First-principles data

PET-OMAD-S (machine-learned potential) run on InB₄N₅ (Imm2) finished: volume per atom = 7 Å^3/atom
PET-OMat-S (machine-learned potential) run on rutile SnO2 (P42/mnm), at 5 GPa finished: volume per atom = 12 Å^3/atom; vs measured: SnO2 (P42/mnm) at ambient pressure: volume = 11.91 Å³/atom (diffraction)
r2SCAN run on Ga₅N₂P₂Sb (R3m) finished: volume per atom = 18 Å^3/atom
PBEsol+D3(BJ) run on BaBi₂O₆ (P3̄1m) finished: volume per atom = 17 Å^3/atom